Formula & Symmetry & System & Functional & Volume per atom [A^3/atom] & expt. \\
\hline
YZr$_2$N$_3$ & P$\bar{3}$m1, #164 & - & r²SCAN & 12.8 & - \\
Cs$_2$HgCd$_2$Te$_3$S & C2, #5 & spin-unpolarized & r²SCAN & 37.6 & - \\
TiTaN$_3$ & R$\bar{3}$, #148 & - & r²SCAN & 11.0 & - \\
Th$_3$PaC$_4$ & Cmmm, #65 & - & r²SCAN & 18.5 & - \\
CsKAs & P4/mbm, #127 & - & r²SCAN+rVV10 & 43.0 & - \\
ZnPtO$_2$ & P4$_2$/mmc, #131 & - & r²SCAN & 12.4 & - \\
potassium pentavanadate & P31m, #157 & - & r²SCAN & 14.9 & volume = 14.72 Å³/atom (100 K, diffraction) \\
BaFe$_2$N$_2$ & Ibam, #72 & - & r²SCAN & 17.9 & - \\
Cu$_3$In & Pm$\bar{3}$m, #221 & - & r²SCAN+rVV10 & 13.6 & - \\
Cs$_5$SnBi$_2$P & P2$_1$/c, #14 & - & r²SCAN+rVV10 & 44.4 & - \\
Ag$_2$HgAsP & Cmc2$_1$, #36 & - & r²SCAN & 23.6 & - \\
NaPtHg & F-43m & - & r²SCAN & 22.5 & - \\